Computed values

rev-vdW-DF2 gives WIr₃ [Pm3̄m, cubic] a volume of 14.6 Å³/atom. In experiments on WIr3 (P63/mmc), the volume is 14.35 Å³/atom (diffraction).
PET-OMat-S (machine-learned potential) predicts that PtCuAl3 [Imm2] has a volume of 14.6 Å³/atom.
HSEsol gives Hf₃Zr₃Ru₄Ir₂ [P4/mmm, tetragonal] a volume of 16.8 Å³/atom.
rVV10 gives PbSnTe₂ [Amm2, orthorhombic] a volume of 34.5 Å³/atom.
HSE06 hybrid DFT predicts that KMg₄Bi₃ [R3̄m, rhombohedral] has a volume of 32.3 Å³/atom.
AM05 predicts that AuSbO₂ [R3̄m, rhombohedral] (-3% biaxial strain in the (0001) plane) has a volume of 17.0 Å³/atom.
EAM (force field) gives Ta₅Ag [C2/m, monoclinic] (remark: doubtful: it relaxed to a cell whose proportions differ from the given one's by over 8%) a volume of 18.2 Å³/atom.
r2SCAN meta-GGA gives Ir2TiGa [Fm-3m] a volume of 14.4 Å³/atom.
DFT (PBEsol) gives MgZn₅Se₂Te₄ [P3m1, trigonal] (+1.2% biaxial strain in the (0001) plane) a volume of 27.2 Å³/atom.
mBEEF gives ordered Sn₀.₅Ge₀.₅Se [R3̄m, rhombohedral] (remark: doubtful: the cell isn't fully relaxed) a volume of 24.5 Å³/atom.
rVV10 gives C₆Al₂Cl₁₀N₂Se₄ [P1̄, triclinic] a volume of 23.0 Å³/atom.
rMS-RPBEl predicts that Ti₃VN₄ [Cmmm, orthorhombic] (-1.5% biaxial strain in the (001) plane) has a volume of 9.2 Å³/atom.